Simulation summary

Formula & Space group & System & Functional & Remark & Mean atomic volume [Å³/atom] & experiment \\
\hline
fluorite-type SiO$_{2}$ & - & - & DFT-PBEsol & - & 7.8 & SiO2 (P3221): volume = 13.03 Å³/atom (diffraction) \\
ordered Hf$_{0.5}$Ti$_{0.5}$O$_{2}$ & C2/m, monoclinic & -0.8% isotropic strain within the (001) plane & DFT-PBEsol & - & 12.4 & - \\
MgScGaO$_{4}$ & R3m, rhombohedral & - & DFT (LDA) & - & 11.0 & - \\
Ta$_{2}$O$_{5}$ & Pmm2, orthorhombic & - & DFT-PBEsol & - & 12.4 & Ta2O5 (Pmmm): volume = 12.73 Å³/atom (diffraction) \\
tetragonal ZrO$_{2}$ & - & - & AM05 & - & 11.2 & volume = 11.13 Å³/atom (diffraction) \\
Ba$_{2}$CaWO$_{6}$ & I4/m, tetragonal & -1.5% isotropic strain within the (110) plane & DFT-PBEsol & - & 14.4 & unstrained Ba2CaWO6 (I4/m): volume = 14.76 Å³/atom (diffraction) \\
ordered GaP$_{0.75}$As$_{0.25}$ & Cm, monoclinic & - & GFN1-xTB (tight binding) & - & 22.8 & - \\
WO$_{3}$ & Pbca, orthorhombic & - & PET-OMat-S (machine-learned potential) & doubtful & 14.3 & WO3 (P21/c): volume = 13.22 Å³/atom (diffraction) \\
zinc blende AlAs & - & -1% isotropic strain within the (001) plane & DFT-PBE & - & 23.3 & unstrained AlAs (F-43m): volume = 22.67 Å³/atom (diffraction) \\
TaNbW$_{2}$Se$_{8}$ & P$\bar{6}$m2, hexagonal & uniaxial strain ε = -0.5% along [11$\bar{2}$0] & PBE+D3(BJ) & - & 20.5 & - \\
NaLuO$_{2}$ & R$\bar{3}$m, rhombohedral & - & DFT-PBE & - & 13.5 & - \\
Ba2CuTeO6 & I4/mmm & +2% biaxial strain in the (110) plane & MACE-MPA-0 (machine-learned potential) & doubtful: it relaxed to a cell whose proportions differ from the given one's by over 8% & 14.9 & unstrained Ba2CuTeO6 (I4/m): volume = 13.50 Å³/atom (diffraction) \\
PrNi$_{2}$B$_{2}$C & I4/mmm, tetragonal & - & SevenNet-0 (machine-learned potential) & - & 11.5 & - \\
Co3NiGeSi3 & R3 & -1% biaxial strain in the (0001) plane & PET-OMat-S (machine-learned potential) & - & 11.2 & - \\
NaCl-type SrS & - & - & DFT-PBE & - & 27.9 & volume = 27.26 Å³/atom (diffraction) \\
Ba$_{3}$CdF$_{8}$ & Pm, monoclinic & uniaxial strain ε = +2.4% along [100] & SevenNet-l3i5 (machine-learned potential) & - & 17.8 & - \\
ZrTi$_{5}$ & P$\bar{6}$m2, hexagonal & uniaxial strain ε = +1% along [11$\bar{2}$0] & DFT-PBEsol & - & 17.7 & - \\
Ta$_{2}$NbN$_{3}$ & Pmc2$_{1}$, orthorhombic & +0.5% isotropic strain within the (100) plane & DFT-PBE & - & 11.6 & - \\
SiGe$_{2}$P$_{4}$ & P2$_{1}$/m, monoclinic & - & DFT (r2SCAN) & - & 22.8 & - \\
Cs2Ba2Cl3I3 & Pmmm & - & PET-OMAD-S+D3(BJ) (machine-learned potential) & - & 48.1 & - \\
rhombohedral perovskite LaAlO$_{3}$ & - & - & DFT-PBE & - & 11.1 & volume = 11.05 Å³/atom (diffraction) \\
Ga3AlAs4 & Amm2 & - & revPBE+D3(BJ) & - & 22.6 & - \\
AgAu$_{2}$Pt & F$\bar{4}$3m, cubic & - & PET-MAD-S 1.6 (machine-learned potential) & - & 17.2 & - \\
layered lithium cobalt dioxide & R-3m & ε$_{biax}$ = +2% in the (0001) plane & DFT-PBE & - & 8.4 & unstrained LiCoO2 (R-3m): volume = 8.06 Å³/atom (diffraction) \\